First-principles data

When La₂Rh₃Si (lanthanum rhodium silicide) [R-3m, No. 166] (no spin) is calculated with DFT-r2SCAN, the volume per atom is 18.5 Å³ per atom.

As measured, Cs2AgF4 (Cmce) has a saturation moment per atom of 0.1143 μB (K2NiF4-type layered perovskite, powder, 5 K, field-magnetization scan). When Cs₂AgF₄ (cesium silver fluoride) [Cmce, No. 64] is calculated with DFT-r2SCAN (remark: the magnetic order is undecided), the net magnetization is 0.14 μ_B/atom.

We ran r2SCAN+rVV10 on Cs₂MnFe(CN)₆ (cesium manganese ferrocyanide) [Fm-3m, No. 225] and found that its D_calc is 3.11 g cm⁻³, its energy relative to competing phases is 13 meV per atom and its E_coh per atom is 5.60 eV per atom.

We ran DFT-r2SCAN on SrPdPb intermetallic [P-62m, No. 189] and found that its heat of formation is -0.66 eV per atom.